Sr₂H₂O₂ClBr (P3m1) by MACE-MPA-0 (machine-learned potential) → bulk modulus K 34 GPa
Zr₂CuAsP (P3m1), (2,2) superlattice by PET-MAD-S 1.6 (machine-learned potential) → bulk modulus K 136 GPa
Sr2In2Sn3 (C2/m) by SevenNet-l3i5 (machine-learned potential) → bulk modulus K 31 GPa
ZrTaC₂ (R3̄m), (2,2) superlattice by DFT-r2SCAN → bulk modulus K 282 GPa
hexagonal TaB₂ by BEEF-vdW → bulk modulus K 306 GPa; vs experimental value: bulk modulus = 336.3 GPa (AlB2-type hexagonal, powder, equation of state from high-pressure X-ray diffraction)
Y₆PdPtZn₄ (Pmmm), (1,1) superlattice by PET-OMat-S (machine-learned potential) → bulk modulus K 69 GPa
MgCo₂Zn₃Sn₂ (P3m1) by MACE-MPA-0 (machine-learned potential) → bulk modulus K 100 GPa
Ni₄Au (Immm) by EAM (force field) → bulk modulus K 145 GPa
CsRbMgCdSb₂ (Pm), (2,2) superlattice by DFT-PBEsol → bulk modulus K 20 GPa
MnFeB (P4/nbm), 2 + 2 superlattice by PET-OMat-S (machine-learned potential) → bulk modulus K 171 GPa
ZrTaV₄ (Pmma), (2,2) superlattice by PET-MAD-S 1.6 (machine-learned potential) → bulk modulus K 137 GPa
GeSeS (P21/c), 2 + 2 superlattice by MACE-MPA-0+D3(BJ) (machine-learned potential) → bulk modulus K 17 GPa
HfTiInGa (P4mm) by PET-OMat-S (machine-learned potential) → bulk modulus K 100 GPa
ScInN₂ (Pmn2₁), (2,2) superlattice by DFT-PBEsol → bulk modulus K 141 GPa
CuAuAgIn (Pmm2), (1,1) superlattice by PET-OMAD-S (machine-learned potential) → bulk modulus K 111 GPa
AuCuCoSn (Pmmm) by DFT-PBEsol → bulk modulus K 163 GPa